Calculated properties

conichalcite CaCu(AsO4)(OH) by r2SCAN → atomic volume 11 Å3/atom; vs measured: volume = 10.99 Å³/atom (293 K, diffraction)